First-principles data

Task: estimate the DFT-PBEsol result for Nb2Cr2CN (space group P4mm) (-4.5% uniaxial strain along [100]).
Answer: density of states within about 0.2 eV of the Fermi energy 0.397 states/eV per atom, elastic strain energy 33.31 meV atom⁻¹ and uniaxial tensile stress (negative in compression) -21.97 GPa

Q: What does DFT-PBE give for Li$_4$NbO$_4$ (space group I4/m, tetragonal)?
A: The a-axis length is 7.702 angstrom, the length of lattice vector c is 3.293 angstrom, the crystallographic density D$_x$ is 3.139 g/cc and the average distance from each atom to its closest neighbor is 1.944 angstrom.

Task: estimate the DFT-PBEsol result for Cd$_2$AsCl (space group R3m, rhombohedral) (-2.4% biaxial strain in the (0001) plane).
Answer: volume per atom 28.1 Å^3/atom

Q: What does DFT-PBE give for D022 niobium trialuminide?
A: The min. optical phonon freq. at Γ (imag. as negative) is 166.4 cm-1.

Task: estimate the PBEsol+U result for B1 neodymium monosulfide (+1.2% uniaxial strain along [001]).
Answer: volume per atom 23.0 Å^3/atom
When unstrained NdS (Fm-3m) is measured, the volume is 23.03 Å³/atom (diffraction).

Task: estimate the HSE06@PBE result for orthorhombic barium chloride.
Answer: calculated E$_g$^dir 6.465 eV

Task: estimate the rev-vdW-DF2 result for Au4C2Ge (space group R3m).
Answer: formation energy per atom 1.16 eV per atom

Q: What does DFT-PBE give for perovskite potassium zinc fluoride (-1.5% uniaxial strain along [001])?
A: The elastic strain energy is 1.186 meV atom⁻¹ and the uniaxial tensile stress (negative in compression) is -1.500 GPa.

Q: What does HSE06@PBE give for Ba$_2$ZrPbO$_6$ (space group P4/mmm, tetragonal) (+2% uniaxial strain along [001])?
A: The calculated E$_g$^dir is 2.054 eV.

Q: What does DFT-PBEsol give for TiW$_3$O$_8$ (space group P2/m, monoclinic)?
A: The mean bond length between the W site and its 6 nearest neighbours is 2.013 angstrom.

Task: estimate the DFT-PBEsol result for Fe$_3$Co$_3$Pd$_2$Ni$_4$ (space group Cm, monoclinic).
Answer: formation energy per atom 0.05 eV per atom

Task: estimate the PBE+D3(BJ) result for ordered Ta$_{0.5}$Nb$_{0.5}$WSe$_4$ (space group P-6m2, hexagonal) (-1.5% uniaxial strain along [11-20], other dimensions held).
Answer: density of states within about 0.4 eV of the Fermi energy 0.380 states/eV per atom, elastic strain energy 2.766 meV atom⁻¹ and uniaxial tensile stress (negative in compression) -2.752 GPa